Simulation summary

In experiments on PtAl2 (Fm-3m), the volume is 17.20 Å³/atom (diffraction).
Task: estimate the r²SCAN result for CaF2-type platinum dialuminide.
Answer: atomic volume 17 A^3/atom

Task: estimate the r²SCAN result for Ta5C3N (Cm).
Answer: atomic volume 12 A^3/atom

Q: What does r²SCAN give for Ag2GaO3 (P63/mcm)?
A: The enthalpy of formation is -1.0 eV per atom.

When InS (Pnnm) is measured, the volume is 23.29 Å³/atom (diffraction).
Task: estimate the HSEsol result for orthorhombic indium(II) sulfide (Pnnm, no. 58).
Answer: atomic volume 24 A^3/atom

Q: What does r2SCAN+rVV10 give for Ir3RuLa2 (P-3m1, no. 164)?
A: The density is 14.07 g cm⁻³, the E_compound − E_competing phases is 30 meV/atom, the cohesive energy is 6.93 eV per atom and the Fermi-level density of states is 0.74 per eV per atom.

Task: estimate the HISS result for Li4Ca3Si2N6 (C2/c).
Answer: band gap calculated with HISS 4.64 eV and calculated smallest vertical gap relative to the band gap Eg, both from HISS 0.00 eV

As measured, SnSe2 (P-3m1) has a formation enthalpy of -124.7 kJ/mol, or -0.4308 eV/atom (298 K).
Q: What does r2SCAN+rVV10 give for SnSe2 (stannic selenide) (C2/m, no. 12)?
A: The enthalpy of formation is -0.4 eV per atom.

Q: What does r2SCAN+rVV10 give for Ru2TaZr (Fm-3m, no. 225)?
A: The calculated energy band gap is 0.0 eV.